First-principles data

| formula | space group | case | functional | remark | result | measured |
|---|---|---|---|---|---|---|
| Ag1 Au2 Ba1 Zn1 | I-4m2 | - | HSE12s+SOC | - | DOS near EF (about ±0.2 eV) 0.393 states/eV per atom | - |
| F6 Fe1 Ta1 | Fm-3m | - | r2SCAN | - | DOS near EF (about ±0.2 eV) 0.616 states/eV per atom; spin polarization near the Fermi level -100 %; largest atomic spin magnetic moment 3.471 μB | - |
| Cu1 Rh1 Ta4 | Cmmm | - | r2SCAN | - | DOS near EF (about ±0.2 eV) 0.892 states/eV per atom | - |
| Cu1 Nb2 Zr2 | I4/mmm | - | BLYP | - | DOS near EF (about ±0.2 eV) 1.174 states/eV per atom | - |
| V5Mo | P-3m1 | +2.4% biaxial strain in the (0001) plane, other dimensions held | HISS | doubtful: it relaxed to a cell whose proportions differ from the given one's by over 8% | DOS near EF (about ±0.2 eV) 0.919 states/eV per atom; E(ε) − E(0) 19.53 meV/atom; average in-plane stress (tensile positive) 9.624 GPa | - |
| MoAl3 | P63/mmc | - | LDA | - | DOS near EF (about ±0.2 eV) 0.716 states/eV per atom | - |
| Au1 Cu2 S4 Sb1 | I-42m | +2% uniaxial deformation along [001] | PBEsol+D3(BJ) | - | DOS near EF (about ±0.2 eV) 0.168 states/eV per atom | - |
| hafnium ditelluride | P63mc | at 1.5 GPa | HSE06+D3(BJ) | - | DOS near EF (about ±0.2 eV) 0.224 states/eV per atom | - |
| As1 Ca2 Cu2 P1 | P-6m2 | - | LDA (VWN) | - | DOS near EF (about ±0.2 eV) 0.163 states/eV per atom | - |
| Ni1 Si1 Sr1 | P4/nmm | - | r2SCAN+rVV10 | - | DOS near EF (about ±0.2 eV) 0.568 states/eV per atom | - |
| full-Heusler Co2FeAl | - | -1.2% uniaxial deformation along [001] | PBEsol | - | DOS near EF (about ±0.2 eV) 0.283 states/eV per atom; Fermi velocity averaged over the Fermi surface 5.961 10⁵ m/s; spin polarization near the Fermi level 53.08 %; largest atomic spin magnetic moment 2.725 μB; E(ε) − E(0) 0.855 meV/atom; longitudinal stress in uniaxial tension (+) or compression (−) -2.152 GPa | CoFe0.5Al0.5 (Pm-3m): ordered moment 2.68 μB (film, 10 nm, for Fe, 300 K, XMCD sum rules) |
| Ta2Zr2VN5 | P-6m2 | on the lattice of Ta2Nb2VN5 | PBEsol | - | DOS near EF (about ±0.2 eV) 0.363 states/eV per atom | - |